1. SC16 gallium monoarsenide: Tersoff (force field) volume 21 Å³ per atom [lab value: GaAs (F-43m): volume = 22.59 Å³/atom (diffraction)]
2. GdPt3, (111) film, about 9 Å thick, with Zr for the outermost Gd: GGA-PBEsol density of states within about 0.2 eV of the Fermi level 0.928 states/eV per atom, spin polarisation near the Fermi level -1.63 %, largest spin moment on one atom 6.899 μB
3. TaNbB2 (Amm2): GGA-PBEsol energy of formation -0.9 eV per atom
4. Al2AsInSb2 (100) (I-4m2, No. 119), 4.3 Å thick film: LDA ionization potential 5.0 eV
5. AlGaO3 (0001) (R-3, No. 148), 17.7 Å thick film: GGA-PBE electron affinity 2.8 eV
6. zinc monoselenide (110), 5.9 Å thick film: Stillinger-Weber (force field) surface energy 1.0 J/m² [lab value: surface energy = 0.6 J/m² ((110) face, fracture energy, fracture experiments)]
7. ZrMo2 (I41/amd), neutral Zr-on-Mo antisite, under -0.8% of biaxial strain in the (001) plane, 24-atom cell: GGA-PBEsol density of states within about 0.4 eV of the Fermi level 0.689 states/eV per atom
8. Ag2Na2SSb4Se7 (Cm, No. 8): PET-OMat-S (machine-learned potential) energy of formation -0.4 eV per atom
9. CHf2N3SiZr3 (Imm2, No. 44): GGA-PBEsol mean distance from Si to its 6 nearest neighbours 2.491 Å
10. zinc-blende CdS (F-43m), (110) surface, 12.6 Å film: HSE06@PBE ionization potential 6.7 eV [lab value: CdS (phase not stated): ionisation energy = 6.7 eV (single crystal, (110) face, 1x1 surface)]
11. AsGaIn5Sb5 (Cm, No. 8): r²SCAN energy of formation -0.2 eV per atom
12. BeCd3S2Se2 (P3m1, No. 156), neutral S(Se) (next to 3 Be and 1 Cd), 32 atoms per supercell: GGA-PBEsol calculated widest gap near the Fermi level 0.818 eV, calculated gap between filled and empty levels 0.818 eV
13. Ge2Hf3 (100) (P4/mbm, No. 127), 10.7 Å thick film: GGA-PBEsol density of states within about 0.2 eV of the Fermi level 0.867 states/eV per atom
14. Mo2W (001) (Fmmm, No. 69), 20.0 Å thick film: WC (remark: doubtful: it includes the strain energy of another functional's geometry) surface energy 3.1 J/m²
15. dicobalt carbide (Pnnm, No. 58): GGA-PBE density of states within about 0.2 eV of the Fermi level 0.832 states/eV per atom
16. 1T-stannic selenide (P-3m1, No. 164): PET-OMat-S+D3(BJ) (machine-learned potential) energy of formation -0.4 eV per atom [lab value: formation enthalpy = -124.7 kJ/mol (298 K)]